Calculated properties

In experiments on TiO2 (Pbca), the formation enthalpy is -941.8 kJ/mol (brookite, 298 K). With MACE-MPA-0 (machine-learned potential), we obtain for brookite TiO2 in Pbca a ΔE_f of -3.19 eV/atom. Calculations on NbZrSi2O8 in I-4m2 with DFT (PBE) yield a ΔE_f of -2.80 eV/atom. Calculations on Ba3Al2Pb2 in Immm with r2SCAN meta-GGA yield a ΔE_f of -0.59 eV/atom. With DFT-LDA, we obtain for NaCd4As3 in R-3m (remark: doubtful: it includes the strain energy of another functional's geometry) a ΔE_f of -0.16 eV/atom. Calculations on CdPbSe2 in P4mm with DFT-LDA (remark: doubtful: it includes the strain energy of another functional's geometry) yield a ΔE_f of -0.24 eV/atom. With DFT (PBEsol), we obtain for NbMo in Pm-3m (remark: doubtful: it includes the strain energy of another functional's geometry) a ΔE_f of -0.12 eV/atom. Calculations on Li3Fe3MnO8 in R-3m with PBE+U yield a ΔE_f of -1.95 eV/atom. With DFT (PBE), we obtain for Ga3Al2P5 in R3m a ΔE_f of -0.50 eV/atom. Calculations on InAl3O6 in R-3 with DFT (PBEsol) yield a ΔE_f of -2.72 eV/atom. With PET-OMat-S (machine-learned potential), we obtain for Ba10As5ClBr4 in R-3m a ΔE_f of -1.68 eV/atom. With TPSS, we obtain for C15 ZrV2 a ΔE_f of 0.05 eV/atom. In the lab, MoN (phase not stated) shows a formation enthalpy of -17 kcal/mol. With PET-MAD-S 1.6 (machine-learned potential), we obtain for delta-molybdenum mononitride in P6_3mc a ΔE_f of -0.54 eV/atom. Calculations on Cd2AsPTe6 in P31m with PBEsol+D3(BJ) (remark: doubtful: it includes the strain energy of another functional's geometry) yield a ΔE_f of 0.04 eV/atom. Calculations on BiPTa2O4Te4 in Cm with DFT (PBEsol) yield a ΔE_f of -1.12 eV/atom. Calculations on Ga3Al3NAs5 in Pmm2 with DFT-LDA yield a ΔE_f of -0.36 eV/atom. Calculations on Zn4Se3Te in Cm with DFT (PBEsol) yield a ΔE_f of -0.48 eV/atom. With DFT-LDA, we obtain for Zr2Se3Te in P-3m1 a ΔE_f of -1.29 eV/atom. With SevenNet-l3i5 (machine-learned potential), we obtain for RuCoNiSi6 in I4mm a ΔE_f of -0.44 eV/atom. With PET-OMAD-S (machine-learned potential), we obtain for SrHfSb2S2 in P4mm a ΔE_f of -1.04 eV/atom. In the lab, CuSe (P63/mmc) shows a formation enthalpy of -39.5 kJ/mol (powder, 298.15 K, calorimetry). Calculations on copper(II) selenide in F-43m with PBE+D3(BJ) yield a ΔE_f of -0.05 eV/atom. With rVV10, we obtain for Ga2NP in P-3m1 a ΔE_f of 0.11 eV/atom. With DFT (PBEsol), we obtain for Ga2PSb in P-4m2 (P-4m2 order with 33% unlike pairs) a ΔE_f of -0.20 eV/atom. Calculations on lithium indium telluride in R3m with MACE-MPA-0 (machine-learned potential) yield a ΔE_f of -0.60 eV/atom. With WC, we obtain for TiSiC2 in P3m1 (remark: doubtful: it includes the strain energy of another functional's geometry) a ΔE_f of -0.11 eV/atom.